DFT results

formula; space group; case; theory; formation enthalpy [eV atom⁻¹]; experimental value
RbLi5O3; P4/mmm; -; DFT-PBE; -1.58; -
CaPt; Pm-3m; -; DFT-r2SCAN; -0.92; -
ThGa3N; P4/nmm; -; DFT-r2SCAN; -0.73; -
Cs2B9C2N7; Amm2; -; DFT-r2SCAN; -1.07; -
KPt; Cmcm; -; DFT-PBE; -0.04; -
Tb2TiN2S2; Cmce; -; DFT-PBEsol; -1.92; -
UN2 (uranium dinitride); Fm-3m; spin-paired calculation; r2SCAN+rVV10; -1.61; -
Sr2AlH4I3; Pc; -; r2SCAN+rVV10; -1.00; -
NdPS; Pnma; -; DFT-r2SCAN; -1.81; -
Hf2N2S; Immm; -; r2SCAN+rVV10; -1.99; -
NaTl3OBr2; Imm2; -; rev-vdW-DF2; -0.87; -
Cs2LiPt3Ga4; I4/mmm; -; DFT-PBE; -0.48; -
HfNI (hafnium nitride iodide); R-3m; -; rev-vdW-DF2; -1.49; -
Si3BC3P; P3m1; -; DFT-r2SCAN; -0.28; -
MgSb2O6; P42/mnm; -; r2SCAN+rVV10; -2.02; formation enthalpy = -1743 kJ/mol, or -2.007 eV/atom (bystromite (tetragonal), powder, 298.15 K, high-temperature oxide melt solution calorimetry)
CaMgO2 (calcium magnesium dioxide); R-3m; -; DFT-r2SCAN; -3.00; -
Nd2Te5; Cmcm; -; r2SCAN+rVV10; -1.31; -
Ba3In(BO3)3; R-3; -; DFT-r2SCAN; -2.83; -
USb2O6; C2/m; -; r2SCAN+rVV10; -2.29; -
LaCuSe2; P21/c; -; DFT-r2SCAN; -1.54; -
HfSn2O4; P4_2/mbc; -; DFT-r2SCAN; -2.35; -
Hf8Ni9Sn8; F-43m; -; DFT-r2SCAN; -0.62; -
Ag3PS4; Pmn21; -; r2SCAN+rVV10; -0.25; -
Sr3AlO4F; I4/mcm; -; DFT-r2SCAN; -3.35; -